Simulation summary

At the DFT-PBE level, MgZn4S5 [Cm, no. 8] (in the CdZn4S5 lattice) shows a calculated band gap of 2.02 eV.

At the rev-vdW-DF2 level, SnGeSeTe [Pm] shows a hole mass (harmonic mean over directions) of 0.356 m_e.

According to PW91, SiGe [P6_3/mmc, no. 194] has a density of states within about 0.2 eV of the Fermi level of 0.376 states/eV per atom, a mean Fermi velocity of 11.13 10⁵ m/s, a shear modulus (Hill average) of 25.93 GPa, a Young's modulus (Hill average) of 69.33 GPa, an energy relative to the I-4m2 structure of 346.5 meV/atom and a Poisson's ratio (Hill average) of 0.337.

At the DFT-PBE level, Hf3Nb3Al2C4 [P-3m1, no. 164] (uniaxial [0001] strain of -0.75%) shows a lattice constant a of 3.219 Å, a lattice constant c of 19.23 Å, a density of 8.814 g/cm³, a mean distance to the nearest neighbour of 2.333 Å, a shortest distance from Nb to its first shell of neighbours of 2.185 Å and a longest distance from Nb to its first shell of neighbours of 2.272 Å.

At the PET-MAD-S 1.6 (machine-learned potential) level, body-centered cubic rubidium shows a volume of 93.7 Å³/atom. Experiment gives it a volume of 88.70 Å³/atom (90 K, diffraction).

At the DFT-HSE06 level, BiRuO3 [R3m, no. 160] shows a net magnetic moment of 0.20 μB/atom.

At the SevenNet-l3i5 (machine-learned potential) level, Y2Sc5GaN8 [P4/mmm, no. 123] shows a lowest optical phonon at the zone centre (negative if imaginary) of -100.8 cm⁻¹.

At the PBE+U level, Co2Ga2SiO8 [C2/m] shows a net magnetic moment of 0.00 μB/atom.

At the DFT-PBE level, InGa5AlSb7 [R3m, no. 160] (under biaxial strain of +0.8% in the (10-10) plane) shows an energy relative to the unstrained cell of 0.991 meV/atom and a mean in-plane stress, positive in tension of 0.702 GPa.

At the DFT-r2SCAN level, TiTaRu2 [P4/mmm, no. 123] shows a density of states within about 0.2 eV of the Fermi level of 0.746 states/eV per atom and a mean Fermi velocity of 3.261 10⁵ m/s.

At the DFT-r2SCAN level, Ti4CN3 [Pm-3m] (at 5 GPa) shows a lowest optical phonon at the zone centre (negative if imaginary) of 283.5 cm⁻¹.

According to DFT-PBEsol, InGaSb2 [R-3m, no. 166] has an elastic constant C13 of 56.60 GPa, an elastic constant C33 of 69.01 GPa, an elastic constant C44 of 34.35 GPa, a Poisson's ratio (Hill average) of 0.378, a longitudinal speed of sound in a polycrystal of 3.397 km/s and a transverse speed of sound in a polycrystal of 1.503 km/s.

At the DFT-r2SCAN level, In2GaSb3 [Imm2] shows an elastic Debye temperature of 220.5 K.

According to GLLB-SC, Ba2ZrTiO6 [P4/mmm] has a calculated smallest direct gap of 4.495 eV.

According to PET-MAD-S 1.6+D3(BJ) (machine-learned potential), AlB7As8 [Imm2, no. 44] has a formation energy of 0.37 eV/atom.

According to r²SCAN+D3(BJ), MoVS2Te2 [P3m1, no. 156] (uniaxial [1-100] strain of +1.5%) has a density of states within about 0.2 eV of the Fermi level of 0.153 states/eV per atom, a spin polarisation near the Fermi level of -2.85 % and a largest spin moment on one atom of 0.899 μB.